Calculated properties

ilmenite-type ZnSnO3 (space group R-3), Pt substituting for Zn, 1 in 8
functional: r2SCAN-L
remark: doubtful
calculated largest Eg near the Fermi energy: 0.609 eV
lab value: undoped ZnSnO3 (R-3): band gap = 3.7 eV (powder, optical absorption)

PtPd2Au (space group C2/m, no. 12), (11-20) facet, film thickness 8.3 Å
functional: GGA-PBEsol
surface energy γ: 1.92 J m-2

Rh7Co (space group Fm-3m, no. 225), Fe atom occupying a Co lattice site, 1 in every 4 substituted
functional: HSE
remark: not the ground state
density of states within about 0.4 eV of the Fermi energy: 0.712 states/eV per atom
spin polarization P close to the Fermi level: -2.32 %
total magnetic moment per cell: 15.63 μ_B
max. atomic spin moment ms: 3.808 μ_B

Y3IrPdAgIn3 (space group P3), neutral In vacancy, 27-atom cell, from the pure elements
functional: r²SCAN
formation enthalpy: 1.32 eV

V6W5Mo (space group Immm, no. 71), (001) facet, film thickness 12.9 Å
functional: r²SCAN
surface energy γ: 3.14 J m-2

HfRh6SiP3 (space group P-6, no. 174), neutral vacant Rh site (11-fold site), 33-atom cell, μi = μi(pure element)
functional: r2SCAN+SOC
remark: doubtful: it includes the strain energy of another functional's geometry
formation enthalpy: 1.80 eV

Cd5STe2Se2 (space group Cm)
functional: PET-MAD-S 1.6 (machine-learned potential)
highest zone-center phonon frequency of the computed cell: 203.6 1/cm

MgZn6Se5Te2 (space group R3m, no. 160), neutral vacant Zn site (site 2 of 6), 42-atom cell, μi = μi(pure element)
functional: SevenNet-l3i5+D3(BJ) (machine-learned potential)
formation enthalpy: 1.35 eV